Computed values

We ran PBEsol on Mo3Ag (Pm-3m, no. 221) and found that its formation enthalpy is 0.4 eV atom⁻¹. When Nb2Zr2CN (P4mm) is calculated with RPBE, the formation enthalpy is -0.6 eV atom⁻¹. When InI (P63/mmc) is calculated with PBEsol, the formation enthalpy is -0.5 eV atom⁻¹. In experiments on InI (Cmcm), the formation enthalpy is -116.3 kJ/mol, or -0.6027 eV/atom (298 K). When dilithium cyanamide (Li2CN2) (I4/mmm, no. 139) is calculated with PET-MAD-S 1.6 (machine-learned potential), the formation enthalpy is -0.8 eV atom⁻¹. We ran LDA on iridium(IV) oxide (IrO2) (P42/mnm, no. 136) and found that its formation enthalpy is -1.3 eV atom⁻¹. In the lab, it shows a formation enthalpy of -242 kJ/mol. When Nb3ZrN4 (P-6m2, no. 187) is calculated with SevenNet-0 (machine-learned potential), the formation enthalpy is -1.2 eV atom⁻¹. When cadmium thiogallate (CdGa2S4) is calculated with r2SCAN (remark: doubtful: it includes the strain energy of another functional's geometry), the formation enthalpy is -0.9 eV atom⁻¹. When cubic columbium carbide is calculated with LDA (remark: doubtful: it includes the strain energy of another functional's geometry), the formation enthalpy is -0.7 eV atom⁻¹. Measurements on it find a formation enthalpy of -138.9 kJ/mol (298 K). We ran PBEsol on Ga2AlN3 (P3m1, no. 156) and found that its formation enthalpy is -0.9 eV atom⁻¹. We ran PET-OMat-S (machine-learned potential) on CaSn2Sb2 (P-3m1, no. 164) and found that its formation enthalpy is -0.3 eV atom⁻¹. We ran PBEsol on In2AlP2Sb (P3m1, no. 156) and found that its formation enthalpy is -0.2 eV atom⁻¹. When HfScCo4Si4 (Cmmm) is calculated with LDA, the formation enthalpy is -0.9 eV atom⁻¹. We ran PBE on RuPd3 (Pm-3m) and found that its formation enthalpy is 0.2 eV atom⁻¹. When LuCdGe (P63mc) is calculated with PBEsol, the formation enthalpy is -0.4 eV atom⁻¹. When Mg2HgSeTe2 (I-4m2, no. 119) is calculated with PET-OMAD-S (machine-learned potential), the formation enthalpy is -0.7 eV atom⁻¹. We ran r2SCAN on HfVWC2 (R3m, no. 160) and found that its formation enthalpy is -0.5 eV atom⁻¹. When WMoGe (R3m) is calculated with PW91, the formation enthalpy is 0.3 eV atom⁻¹. We ran PET-OMat-S (machine-learned potential) on In2GaN3 (P-3m1, no. 164) and found that its formation enthalpy is 0.2 eV atom⁻¹. We ran PBE on TiNbC (P3m1, no. 156) and found that its formation enthalpy is -0.6 eV atom⁻¹. When NiRu2Al (F-43m, no. 216) is calculated with PET-OMat-S (machine-learned potential), the formation enthalpy is -0.1 eV atom⁻¹. We ran MACE-MPA-0 (machine-learned potential) on γ-titanium monoaluminide and found that its formation enthalpy is -0.4 eV atom⁻¹. In experiments on it, the formation enthalpy is -72.7 kJ/mol. We ran PET-OMat-S (machine-learned potential) on TiNbCu2 (Pmmm, no. 47) and found that its formation enthalpy is 0.0 eV atom⁻¹. We ran PET-OMat-S+D3(BJ) (machine-learned potential) on Ga4PAsSb2 (I-42m, no. 121) and found that its formation enthalpy is -0.2 eV atom⁻¹. When HfMoN2 (P-6m2, no. 187) is calculated with SevenNet-0 (machine-learned potential), the formation enthalpy is -1.0 eV atom⁻¹. We ran PBE on Sc2InN3 (I4/mmm) (remark: doubtful: it includes the strain energy of another functional's geometry) and found that its formation enthalpy is -1.1 eV atom⁻¹. When B2NP (P-4m2) is calculated with r2SCAN, the formation enthalpy is -0.4 eV atom⁻¹. We ran LDA on RbN3 (P4/mmm) and found that its formation enthalpy is -0.4 eV atom⁻¹. When RbN3 (I4/mcm) is measured, the formation enthalpy is -3.766 kJ/mol (298.15 K, National Bureau of Standards evaluation of thermochemical measurements). When Ti2TaC2N (P-3m1, no. 164) is calculated with r2SCAN (remark: doubtful: it includes the strain energy of another functional's geometry), the formation enthalpy is -1.3 eV atom⁻¹. We ran revPBE on TiMoC (P3m1, no. 156) and found that its formation enthalpy is -0.5 eV atom⁻¹. When Ti2InB (P63/mmc, no. 194) is calculated with PW91 (remark: doubtful: it includes the strain energy of another functional's geometry), the formation enthalpy is -0.4 eV atom⁻¹. We ran LDA on SiC (P63/mmc) and found that its formation enthalpy is 0.5 eV atom⁻¹. Experiment gives SiC (β, cubic, F-43m) a formation enthalpy of -65.3 kJ/mol (298 K). When HgZnSTe (R3m) is calculated with PBEsol, the formation enthalpy is -0.3 eV atom⁻¹.